DFT results

Cd5ZnS2Te4 (Cm), +3% biaxial strain in the (001) plane, other dimensions held by DFT-r2SCAN => calculated smallest direct gap 0.835 eV
MgPb3S2SeTe (I4mm) by SCAN+rVV10 => calculated smallest direct gap 0.889 eV
BaPb2Hf3O9 (Cmmm) by DFT-PBEsol => calculated smallest direct gap 3.154 eV
ordered Cd0.2Zn0.8O (I4/mmm), -2% (001) biaxial strain by DFT-HSE06 => calculated smallest direct gap 3.354 eV
Li4SnSiS6 (Cm) by DFT-HSE06 => calculated smallest direct gap 2.577 eV, hole mass (harmonic mean over directions) 1.093 m_e
PtGe2O4 (P21/c) by GW (G₀W₀@HSE06) => calculated smallest direct gap 2.468 eV, median energy of the optical transitions 7.815 eV
K4NiPdS4 (C2/m) by DFT-HSE06 => calculated smallest direct gap 2.822 eV
NaSrSb (P63/mmc), +0.5% uniaxial strain along [1-100] by DFT-HSE06 => calculated smallest direct gap 0.262 eV, energy relative to the unstrained cell 0.016 meV/atom, uniaxial stress, positive in tension 0.057 GPa
MgZnHg2Te4 (I-42m), +3% equibiaxial strain in (001), other strain components zero by DFT-PBEsol => calculated smallest direct gap 0.201 eV
Ga3Al4P6As (R3m), +3.6% biaxial strain in the (0001) plane, other dimensions held by DFT-HSE06 => calculated smallest direct gap 2.060 eV, energy relative to the unstrained cell 29.78 meV/atom, mean in-plane stress, positive in tension 6.540 GPa
KInC2O6 (R-3) by DFT-HSE06 => calculated smallest direct gap 6.043 eV, median energy of the optical transitions 13.59 eV
K2CuCoH6 (P-3m1) by DFT-HSE06 => calculated smallest direct gap 2.741 eV, shear modulus (Hill average) 15.22 GPa, Young's modulus (Hill average) 38.54 GPa, elastic constant C11 45.83 GPa, elastic constant C12 13.95 GPa, elastic constant C13 0.58 GPa
Cd2Si2Sb3P (C2) by DFT (LDA) => calculated smallest direct gap 0.409 eV
BiSF (P63mc), on the lattice of BiSeF by DD-RSH-CAM => calculated smallest direct gap 2.951 eV
Hg2Mg4SeTe5 (P3m1) by HSEsol => calculated smallest direct gap 0.922 eV
Rb2PbTe2 (Ibam), +0.75% (001) biaxial strain by DFT-r2SCAN => calculated smallest direct gap 1.860 eV
Mg3Sc2O6 (R3m) by evGW@r2SCAN => calculated smallest direct gap 6.156 eV
C11H15AgCl2N2O2 (P1) by evGW0@r2SCAN => calculated smallest direct gap 3.086 eV
K4NiPtSe4 (Cm) by DFT-HSE06 => calculated smallest direct gap 2.563 eV
2H beta-GaSe, +2% [11-20] uniaxial strain, lateral dimensions fixed by r2SCAN+D3(BJ) => calculated smallest direct gap 1.220 eV; vs experiment: unstrained GaSe (P63/mmc): smallest direct gap 1.97 eV (powder, diffuse reflectance)
CsNa2PO4 (I-42m), on the lattice of CsNa2VO4 by DFT-HSE06 => calculated smallest direct gap 5.348 eV
ordered Sn0.5Si0.5O2 (P312), -3% (0001) biaxial strain by DFT-HSE06 => calculated smallest direct gap 3.579 eV
S (P3221), +1.5% uniaxial strain along [0001] by r2SCAN+D3(BJ) => calculated smallest direct gap 2.248 eV
C32H16O6 (P21/c), pressurized to 3 GPa by rVV10 (remark: doubtful: the cell isn't fully relaxed) => calculated smallest direct gap 0.609 eV
AgCNSe (Pnnm), +1.2% (010) biaxial strain by DFT-HSE06 => calculated smallest direct gap 3.088 eV
Cs3InBr6 (Fm-3m) by DFT-HSE06 => calculated smallest direct gap 4.040 eV
GeSb6S10 (R-3m), at 1 GPa by DFT-HSE06 => calculated smallest direct gap 0.665 eV
LaTlS2 (R-3m), fixed ErTlS2 cell by HISS => calculated smallest direct gap 2.810 eV
Sb4TeSe3Cl4 (P3m1), -0.8% biaxial strain in the (0001) plane by DD-RSH-CAM => calculated smallest direct gap 1.849 eV
Tl2TeO4 (I4/mmm) by DFT-HSE06 => calculated smallest direct gap 2.740 eV, hole mass (harmonic mean over directions) 0.762 m_e
CsKAu2Cl8 (C2), [010], [001] shear strain component = +3% by mBJ => calculated smallest direct gap 2.746 eV
K2TaNbO6 (R3m) by RS-DDH => calculated smallest direct gap 3.966 eV